First-principles data

* HfTi2NbC4 in P2/m: DFT (r2SCAN) volume 11.0 Å³/atom
* rhombohedral Na$_{2}$CaVCl$_{6}$ in R3: r²SCAN+U volume 24.2 Å³/atom
* monoclinic Mn$_{3}$Pd$_{2}$Au$_{6}$ in C2/m: DFT (r2SCAN) volume 17.2 Å³/atom
* Sr2DyCu2GaO7 in Ima2: r²SCAN+U volume 12.9 Å³/atom
* orthorhombic C$_{3}$H$_{9}$NO$_{3}$S in P2$_{1}$2$_{1}$2$_{1}$: r²SCAN+rVV10 volume 8.2 Å³/atom; vs measured: volume = 8.73 Å³/atom (295 K, diffraction)
* tetragonal mercury(I) bromide in I4/mmm: r²SCAN+rVV10 volume 29.9 Å³/atom; vs measured: volume = 30.00 Å³/atom (diffraction)
* hexagonal barium iridate in P6$_{3}$/mmc: DFT (r2SCAN) volume 14.6 Å³/atom; vs measured: BaIrO3 (Pm-3m): volume = 13.79 Å³/atom (diffraction)
* InGa3Sn2 in Cmmm: DFT (r2SCAN) volume 22.6 Å³/atom